DFT results

Q: What does PBEsol give for monoclinic Ag2Nb4O11 in C2/m?
A: The enthalpy of formation is -2.19 eV atom⁻¹.

Task: estimate the PBEsol result for orthorhombic Lu3La3Ga2O10 in Fmm2.
Answer: enthalpy of formation -2.81 eV atom⁻¹

Task: estimate the revTPSS result for a 2D sheet of GeSb2S4.
Answer: enthalpy of formation -0.21 eV atom⁻¹

Task: estimate the MACE-MPA-0 (machine-learned potential) result for trigonal Ag2CuBi in P3m1.
Answer: enthalpy of formation 0.24 eV atom⁻¹

Q: What does PET-OMat-S (machine-learned potential) give for monoclinic MoReTe4 in Cm (remark: doubtful: it includes the strain energy of another functional's geometry)?
A: The enthalpy of formation is -0.06 eV atom⁻¹.

Q: What does PBEsol give for spinel ZFO (spins ferromagnetic)?
A: The enthalpy of formation is -1.27 eV atom⁻¹.
Measurements on ZnFe2O4 (Fd-3m) find a formation enthalpy of -1172 kJ/mol (298 K, Barin's thermochemical tables).

Q: What does SevenNet-0 (machine-learned potential) give for cubic Sr2TiSnO6 in Fm-3m?
A: The enthalpy of formation is -2.71 eV atom⁻¹.

Task: estimate the PBEsol result for rhombohedral Li2Ca4AgCd in R-3m.
Answer: enthalpy of formation -0.17 eV atom⁻¹

Task: estimate the AM05 result for monoclinic Mo3CrN4 in C2/m (remark: doubtful: it includes the strain energy of another functional's geometry).
Answer: enthalpy of formation -0.74 eV atom⁻¹

Q: What does PBEsol give for a sheet of ZnGeSe2?
A: The enthalpy of formation is -0.28 eV atom⁻¹.

Task: estimate the PBE+U result for orthorhombic K2CrO3 in Cmce.
Answer: enthalpy of formation -2.00 eV atom⁻¹

Task: estimate the WC result for cubic PbZrO3 in Pm-3m (remark: doubtful: it includes the strain energy of another functional's geometry).
Answer: enthalpy of formation -2.47 eV atom⁻¹

Q: What does PET-OMAD-S (machine-learned potential) give for monoclinic Pb2SiC in Cm?
A: The enthalpy of formation is 0.63 eV atom⁻¹.

Task: estimate the r2SCAN result for hexagonal TaWCo6 in P-6m2 (remark: doubtful: it includes the strain energy of another functional's geometry).
Answer: enthalpy of formation -0.01 eV atom⁻¹

Q: What does PBEsol give for orthorhombic ordered Ga0.5Al0.5P in Pmc2_1?
A: The enthalpy of formation is -0.48 eV atom⁻¹.

Task: estimate the PBEsol result for tetragonal HfRuN2 in P4/mmm (remark: doubtful).
Answer: enthalpy of formation -0.77 eV atom⁻¹

Task: estimate the PBEsol result for triclinic Ba2LaRuO6 in P-1.
Answer: enthalpy of formation -2.46 eV atom⁻¹

Q: What does PBE give for tetragonal Ga2PN in P-4m2?
A: The enthalpy of formation is -0.21 eV atom⁻¹.

Q: What does PBEsol give for tetragonal barium titanium oxide?
A: The enthalpy of formation is -3.23 eV atom⁻¹.
As measured, it has a formation enthalpy of -1659.8 kJ/mol (298 K).

Q: What does PET-OMAD-S (machine-learned potential) give for orthorhombic LiAgB2C2 in Imm2?
A: The enthalpy of formation is 0.04 eV atom⁻¹.

Q: What does r2SCAN give for Mg10TlPb in C2?
A: The enthalpy of formation is -0.02 eV atom⁻¹.

Q: What does MACE-MPA-0+D3(BJ) (machine-learned potential) give for orthorhombic ordered Hf0.5Zr0.5SnO4 in Cmm2?
A: The enthalpy of formation is -2.75 eV atom⁻¹.

Task: estimate the SevenNet-l3i5 (machine-learned potential) result for hexagonal iron monosilicide in P6_3/mmc (started as wurtzite).
Answer: enthalpy of formation 0.02 eV atom⁻¹
In the lab, FeSi (P213) shows a formation enthalpy of -80.3 kJ/mol (298 K).

Q: What does PET-OMat-S+D3(BJ) (machine-learned potential) give for monoclinic ordered InSe0.5S0.5 in Cm?
A: The enthalpy of formation is -0.54 eV atom⁻¹.